We ran PBEsol+SOC on MnFeNiGa [F-43m] (under an applied pressure of 2.5 GPa) and found that its magnetic moment is 1.00 μB per atom. As measured, MnFeNiGa (F-43m) at ambient pressure has a saturation moment per atom of 0.8625 μB (5 K, SQUID magnetometry).
We ran LDA on paramontroseite vanadium(IV) oxide (sheared by +5.4% between the [001] and [100] axes) and found that its magnetic moment is 0.33 μB per atom.
We ran optPBE-vdW on Hf<sub>2</sub>VS<sub>2</sub>Se<sub>3</sub>Te [Cm] and found that its magnetic moment is 0.14 μB per atom.
When HfMnFe6Al4 [C2/m] is calculated with optB86b-vdW+SOC, the magnetic moment is 0.32 μB per atom.
We ran r²SCAN+SOC on TiAg [Pmma] and found that its magnetic moment is 0.66 μB per atom.
We ran LDA on V<sub>2</sub>MoS<sub>5</sub>Te [P3m1] and found that its magnetic moment is 0.13 μB per atom.
We ran HSE03 on Fe<sub>3</sub>GeAl<sub>2</sub> [P4/mmm] (remark: doubtful: the cell isn't fully relaxed) and found that its magnetic moment is 1.24 μB per atom.
We ran AM05 on IrPdO<sub>4</sub> [Cmmm] (ε<sub>biax</sub> = +2.25% in the (001) plane, all other strains zero) and found that its magnetic moment is 0.00 μB per atom.
When CrMn2Ni [Fm-3m] (+3.6% biaxial strain in the (001) plane, other dimensions held) is calculated with LDA (remark: doubtful), the magnetic moment is 0.99 μB per atom.
We ran HSE12s on FeAu<sub>2</sub>Sb [I4/mmm] (remark: not the ground state) and found that its magnetic moment is 0.92 μB per atom.
We ran PBEsol+SOC on MgMn<sub>2</sub>Au<sub>3</sub> [P4/mmm] (remark: not the ground state) and found that its magnetic moment is 1.38 μB per atom.
When MnCuGa [P6<sub>3</sub>/mmc] is calculated with r²SCAN, the magnetic moment is 1.20 μB per atom.